Computed values

formula & symmetry & system & theory & result & experiment \\
\hline
L10 NbIr & - & - & DFT-PBE & density ρ 14.81 g/cm³; average nearest-neighbor distance 2.809 angstrom; lattice parameter along the a axis 2.867 angstrom; unit cell dimension c 3.889 angstrom; average distance from the Ir site to its 14 nearest neighbors 2.980 angstrom & density = 15.2 g/cm³ (L1_0), a = 2.848, c = 3.859 Å (diffraction) \\
MgNiTi2O6 & R3 & +2% biaxial strain in the (0001) plane & rigid-ion Morse (force field) & cell volume per atom 10.8 A^3/atom & - \\